MACE-MPA-0 (machine-learned potential) predicts that MgAs2O6 (C2/m, No. 12) (remark: without LO-TO splitting) has a highest zone-center phonon frequency of 913 cm⁻¹.
CAM-B3LYP gives Pb2SnSe2Te (P3m1) (remark: doubtful: it relaxed to a cell whose proportions differ from the given one's by over 8%) a volume of 33.2 Å³ per atom.
PBEsol predicts that Ga3Y4Ag (P4/mmm, No. 123) has a calculated band gap of 0.00 eV.
r2SCAN+rVV10+SOC predicts that HfSc2N2 (R-3m, No. 166) has a formation energy of -1.74 eV per atom.
PET-OMat-S (machine-learned potential) gives HfZrW2V4Ge4 (I4mm) (remark: without LO-TO splitting) a highest zone-center phonon frequency of 310 cm⁻¹.
LDA predicts that AlScYMg (F-43m, No. 216) has an elastic constant C44 of 70.70 GPa, a Poisson's ratio (Hill average) of 0.242, a longitudinal speed of sound in a polycrystal of 5.824 km/s, a transverse speed of sound in a polycrystal of 3.395 km/s and an elastic Debye temperature of 403.5 K.
PBEsol gives AuKS2 (P4/mbm, No. 127) a mean electron effective mass of 0.65 electron masses.
LDA gives Ge2N2O (Imm2, No. 44) a volume of 13.6 Å³ per atom. In the lab, Ge2N2O (Cmc21) shows a volume of 13.68 Å³/atom (diffraction).
HSE06 gives NbW4Ta2 (R-3m, No. 166) (remark: without LO-TO splitting) a highest zone-center phonon frequency of 250 cm⁻¹.
HSE06 predicts that ZnCd3Se2Te2 (R3m, No. 160) has a calculated smallest direct gap of 1.094 eV and a hole mass (harmonic mean over directions) of 0.294 m_e.
r2SCAN predicts that spinel CdIn2O4 (Fd-3m) (+1.2% biaxial strain in the (111) plane) has a lowest optical phonon at the zone centre (negative if imaginary) of 85.88 cm⁻¹.
rVV10 gives HfZr2S2Se4 (P3m1) (+1.5% biaxial strain in the (0001) plane) a lowest optical phonon at the zone centre (negative if imaginary) of 20.15 cm⁻¹.
MACE-MPA-0+D3(BJ) (machine-learned potential) gives HfCl3Br (Pmn21, No. 31) a volume of 34.6 Å³ per atom.
r2SCAN predicts that RhNaTe2 (R-3m, No. 166) has a hole mass (harmonic mean over directions) of 0.623 m_e.
PBEsol gives Li2H4O2BrI (Pmm2) (-0.5% uniaxial strain along [001]) (remark: doubtful: two programs disagree under PBEsol) a static dielectric constant of 11.8.
RPA@r2SCAN predicts that AuRb2Br (R-3m, No. 166) has a formation energy of -1.19 eV per atom.
r2SCAN predicts that hexagonal Al4SiC4 has a lattice constant a of 3.276 Å, a lattice constant c of 21.69 Å, a density of 3.033 g/cm³, a mean distance to the nearest neighbour of 1.937 Å and a shortest distance from Al to its first shell of neighbours of 1.909 Å. Experiment gives Al4SiC4 (P63mc) a = 3.277, c = 21.676 Å (8H, X-ray diffraction) and a density of 3.03 g/cm³ (hexagonal).
HSE06 predicts that ZnHf4GeC2 (P-6m2, No. 187) (remark: doubtful: the average over energy may be far from the value at the Fermi level itself, and can even change the other way) has a density of states within about 0.2 eV of the Fermi level of 0.299 states/eV per atom.
WC predicts that TaGeP (P4/nmm, No. 129) has a density of states within about 0.2 eV of the Fermi level of 0.240 states/eV per atom.
r2SCAN predicts that HfCdN2 (R-3m, No. 166) has a calculated band gap of 2.13 eV.
PBEsol predicts that Zn2AgZr3 (P4/mmm, No. 123) has a volume of 18.4 Å³ per atom.
HSE06 predicts that SnZnN2 (R-3m, No. 166) has a volume of 11.2 Å³ per atom.
r2SCAN0 predicts that BaPH (R3m, No. 160) has a calculated smallest direct gap of 2.821 eV.
HSE06 predicts that AuV (P2/m, No. 10) has a bulk modulus of 192 GPa.
HSE06 gives Ag2CdMg (Fm-3m, No. 225) a density of states within about 0.2 eV of the Fermi level of 0.234 states/eV per atom and a mean Fermi velocity of 15.43 10⁵ m/s.
MACE-MPA-0 (machine-learned potential) gives Sn2Ge4Si3C3 (P1, No. 1) a bulk modulus of 95 GPa.
DSH gives LaAcAg2Se4 (P2/m, No. 10) a calculated smallest direct gap of 3.111 eV.
optB86b-vdW gives NiFe3B2 (Fmm2, No. 42) a density of states within about 0.2 eV of the Fermi level of 0.719 states/eV per atom, a spin polarisation near the Fermi level of -18.46 % and a largest spin moment on one atom of 2.088 μB.
PBEsol predicts that GaIn4P5 (Imm2, No. 44) has a hole mass (harmonic mean over directions) of 0.139 m_e, a shear modulus (Hill average) of 35.24 GPa, a Young's modulus (Hill average) of 90.45 GPa, a Poisson's ratio (Hill average) of 0.283 and a Vickers hardness (empirical estimate) of 5.322 GPa.
HSE06 gives Ba2Sb (Fm-3m, No. 225) a formation energy of -1.01 eV per atom.
PET-MAD-S 1.6 (machine-learned potential) predicts that TaKO3 (Pm-3m, No. 221) (-1.5% equibiaxial strain in (110)) has an energy relative to the unstrained cell of 6.833 meV/atom and a mean in-plane stress, positive in tension of -5.877 GPa.
r2SCAN+SOC predicts that MoTaCN (Pmm2, No. 25) has a density of states within about 0.2 eV of the Fermi level of 0.092 states/eV per atom and a Drude plasma energy (mean over directions) of 1.946 eV.